Calculated properties

- cubic lutetium palladium boride (LuPd$_3$B) (Pm$\bar{3}$m): HSE06 volume 15.5 Å³ per atom [experimental value: volume = 13.68 Å³/atom (diffraction)]
- rhombohedral ZnMgSSe (R3m), (10$\bar{1}$0)-plane biaxial strain: -1%: HSE06@PBE calculated smallest direct gap 2.989 eV
- rhombohedral nickel chromium tin oxide (NiCr$_2$SnO$_6$) (R3), (11$\bar{2}$0)-plane biaxial strain: +0.75%: SevenNet-l3i5 (machine-learned potential) volume 11.0 Å³ per atom
- tetragonal SnIn$_4$Sb$_2$Se (I$\bar{4}$2m): PBEsol lowest optical phonon at the zone centre (negative if imaginary) 37.04 cm⁻¹
- Sr2Ca2AsBiO (I4mm), +1.5% biaxial strain in the (110) plane: HSE06 calculated smallest direct gap 1.640 eV, median energy of the optical transitions 4.395 eV
- tetragonal Mg-Ni-Ga compound MgNi$_2$Ga (P4/mmm): SOGGA density of states within about 0.4 eV of the Fermi level 0.522 states/eV per atom
- rhombohedral magnesium aluminum selenide (MgAl$_2$Se$_4$) (R$\bar{3}$m): r2SCAN+rVV10 mean electron effective mass 0.20 electron masses
- monoclinic WSeTe (C2/m), C2/m site ordering, fraction of unlike pairs = 65%: LDA calculated band gap 0.88 eV
- cubic Ti-Rh-Pd compound Ti$_6$RhPd (Pm$\bar{3}$), same cell size and shape as V$_6$RhPd: OFR2 calculated band gap 0.00 eV
- Co2AlInO8 (P-1), spins alternating (010) planes: PBEsol volume 9.7 Å³ per atom
- BaCaAl4Se4Te4 (C222): vdW-DF-C09 volume 29.7 Å³ per atom
- Pb9Sb8S21 (C2/c): PBEsol lowest optical phonon at the zone centre (negative if imaginary) 11.27 cm⁻¹
- trigonal gold indium antimonide (Au$_2$In$_2$Sb) (P3m1): WC (remark: doubtful: it includes the strain energy of another functional's geometry) formation energy -0.03 eV per atom
- rhombohedral butter of arsenic (R$\bar{3}$): rev-vdW-DF2 (remark: without LO-TO splitting) highest zone-center phonon frequency 366 cm⁻¹
- tetragonal cerium fluorosulfide (P4/nmm): LDA density of states within about 0.2 eV of the Fermi level 3.076 states/eV per atom, spin polarisation near the Fermi level 95.29 %, largest spin moment on one atom 0.812 μB
- Ti7Mn2 (C2/m): SCAN density of states within about 0.2 eV of the Fermi level 0.917 states/eV per atom
- La3YIn4 (P4/mmm), +1.5% uniaxial strain along [100]: MACE-MPA-0 (machine-learned potential) volume 30.0 Å³ per atom
- cubic VInSrBaO$_6$ (F$\bar{4}$3m): PBEsol calculated band gap 1.71 eV
- V3Ru2 (P4/mmm), -2% biaxial strain in the (110) plane: r2SCAN (remark: doubtful) energy relative to the unstrained cell 14.85 meV/atom
- cubic manganese iridium cobalt germanide (MnIrCoGe) (F$\bar{4}$3m): MS0 formation energy -0.47 eV per atom
- Ba2SnIn (Cm): r2SCAN formation energy -0.56 eV per atom
- monoclinic Pt-Pd-Zn compound PtPd$_2$Zn$_6$ (C2/m), (001)-plane biaxial strain: -2.25%: BEEF-vdW density of states within about 0.2 eV of the Fermi level 0.263 states/eV per atom
- triclinic nickel tantalum chloride (NiTa$_2$Cl$_{12}$) (P$\bar{1}$): HSE06 largest spin moment on one atom 1.700 μB
- tetragonal uranium platinum phosphide (UPt$_2$P$_2$) (P4/nmm): HSE06 formation energy -1.01 eV per atom